{"formula": "orthorhombic C17H12Mn2O5", "sg": "Pmn2_1", "xc": "DFT-HSE06", "calculated Eg (direct) [eV]": 3.21, "calculated band gap including spin-orbit coupling [eV]": 3.20}
{"formula": "cubic K3SbS3 (potassium thioantimonite)", "sg": "P2_13", "xc": "r²SCAN+rVV10", "calculated Eg (direct) [eV]": 3.10, "calculated band gap including spin-orbit coupling [eV]": 2.98}
{"formula": "Tl3CrBr6", "sg": "P21/c", "xc": "r²SCAN+U+rVV10", "calculated Eg (direct) [eV]": 1.62, "calculated band gap including spin-orbit coupling [eV]": 1.47}
{"formula": "triclinic C12H12AgN3O3S", "sg": "P-1", "xc": "DFT-HSE06", "calculated Eg (direct) [eV]": 4.15, "calculated band gap including spin-orbit coupling [eV]": 4.13}
{"formula": "monoclinic LaCoAsO6", "sg": "C2", "xc": "DFT-HSE06", "calculated Eg (direct) [eV]": 2.87}
{"formula": "PbAuO2", "sg": "P-1", "xc": "DFT-HSE06", "calculated Eg (direct) [eV]": 1.91, "calculated band gap including spin-orbit coupling [eV]": 1.26, "calculated minimum direct band gap with spin-orbit coupling [eV]": 1.85}
{"formula": "rhombohedral SrMn(SO4)2", "sg": "R-3", "xc": "r²SCAN+U", "calculated Eg (direct) [eV]": 5.56}
{"formula": "monoclinic Co2P2O7·2H2O", "sg": "P2_1/c", "xc": "DFT-HSE06", "calculated Eg (direct) [eV]": 4.88}
{"formula": "VS", "sg": "Cmcm", "xc": "DFT-HSE06", "calculated Eg (direct) [eV]": 2.76}
{"formula": "TlInS2", "sg": "C2/c", "xc": "r²SCAN+rVV10", "calculated Eg (direct) [eV]": 1.78, "calculated band gap including spin-orbit coupling [eV]": 1.68, "observed": "smallest direct gap 2.28 eV (monoclinic layered, 300 K, optical measurements), band gap 2.2 eV (indirect)"}
{"formula": "tetragonal K4OIBr", "sg": "I4mm", "xc": "r²SCAN+rVV10", "calculated Eg (direct) [eV]": 1.52, "calculated band gap including spin-orbit coupling [eV]": 1.51}
{"formula": "monoclinic PbNp2O8", "sg": "C2/m", "xc": "DFT-HSE06", "calculated Eg (direct) [eV]": 2.20, "calculated band gap including spin-orbit coupling [eV]": 1.80, "calculated minimum direct band gap with spin-orbit coupling [eV]": 1.85}
{"formula": "monoclinic NaYSiS4", "sg": "P2_1", "xc": "DFT-HSE06", "calculated Eg (direct) [eV]": 3.83, "calculated band gap including spin-orbit coupling [eV]": 3.75}
{"formula": "Rb3Ac3PuS8", "sg": "R-3m", "xc": "DFT-HSE06", "calculated Eg (direct) [eV]": 2.10}
{"formula": "Dy4Te3S4", "sg": "C2/m", "xc": "GW (G₀W₀@r²SCAN)", "remark": "4f levels left out", "calculated Eg (direct) [eV]": 2.51, "renormalisation factor Z at the valence-band maximum": 0.77, "quasiparticle renormalization factor Z at the CBM": 0.78, "calculated band gap including spin-orbit coupling [eV]": 2.41, "calculated minimum direct band gap with spin-orbit coupling [eV]": 2.44}
{"formula": "rhombohedral B6Sb", "sg": "R-3m", "xc": "DFT-HSE06", "calculated Eg (direct) [eV]": 3.18, "calculated band gap including spin-orbit coupling [eV]": 2.89, "calculated minimum direct band gap with spin-orbit coupling [eV]": 3.18}
{"formula": "monoclinic Ba3Th2ZrAs6", "sg": "C2/m", "xc": "DFT-HSE06", "calculated Eg (direct) [eV]": 0.77, "calculated band gap including spin-orbit coupling [eV]": 0.15, "calculated minimum direct band gap with spin-orbit coupling [eV]": 0.57}
{"formula": "rhombohedral TaNbV2O6", "sg": "R3", "xc": "r²SCAN+U", "calculated Eg (direct) [eV]": 0.52, "calculated band gap including spin-orbit coupling [eV]": 0.34}
{"formula": "LiNpICl4", "sg": "C2/m", "xc": "DFT-HSE06", "calculated Eg (direct) [eV]": 2.36}
{"formula": "triclinic YAl6Si18O2N30", "sg": "P1", "xc": "DFT-HSE06", "calculated Eg (direct) [eV]": 1.10}
{"formula": "Tl3Tm3US8", "sg": "R-3m", "xc": "DFT-HSE06", "remark": "4f levels left out", "calculated Eg (direct) [eV]": 2.08}
{"formula": "monoclinic Na2Sc2MoO6", "sg": "C2/m", "xc": "DFT-HSE06", "calculated Eg (direct) [eV]": 1.70}
{"formula": "tetragonal K2PtI6 (potassium hexaiodoplatinate)", "sg": "P4/mnc", "xc": "DFT-HSE06", "calculated Eg (direct) [eV]": 1.48, "calculated band gap including spin-orbit coupling [eV]": 1.08, "calculated minimum direct band gap with spin-orbit coupling [eV]": 1.10, "observed": "optical gap 1.36 eV (powder)"}
{"formula": "monoclinic C13H14Co", "sg": "Pc", "xc": "DFT-HSE06", "calculated Eg (direct) [eV]": 2.36}
{"formula": "trigonal CaTiRuO6", "sg": "P-3", "xc": "DFT-HSE06", "calculated Eg (direct) [eV]": 0.97}
{"formula": "triclinic C20H24CdCl2N4O10", "sg": "P-1", "xc": "r²SCAN+rVV10", "calculated Eg (direct) [eV]": 2.10}
{"formula": "Fe3Am(BO3)4", "sg": "C2", "xc": "DFT-HSE06", "calculated Eg (direct) [eV]": 3.27}
{"formula": "monoclinic BiCrBr6", "sg": "C2", "xc": "r²SCAN+U+rVV10", "calculated Eg (direct) [eV]": 1.89, "calculated band gap including spin-orbit coupling [eV]": 1.66}
{"formula": "hexagonal VS2 (vanadium disulfide)", "sg": "P6_3mc", "xc": "DFT-HSE06", "calculated Eg (direct) [eV]": 0.88}
{"formula": "rhombohedral Cs5LiFe2F12", "sg": "R-3m", "xc": "DFT-HSE06", "calculated Eg (direct) [eV]": 5.35}
{"formula": "monoclinic InTa3O9", "sg": "P2_1/m", "xc": "DFT-HSE06", "calculated Eg (direct) [eV]": 4.57, "calculated band gap including spin-orbit coupling [eV]": 4.49, "calculated minimum direct band gap with spin-orbit coupling [eV]": 4.56}
{"formula": "Li2CaSnF8", "sg": "I-4", "xc": "DFT-r2SCAN", "calculated Eg (direct) [eV]": 5.97, "calculated band gap including spin-orbit coupling [eV]": 5.79}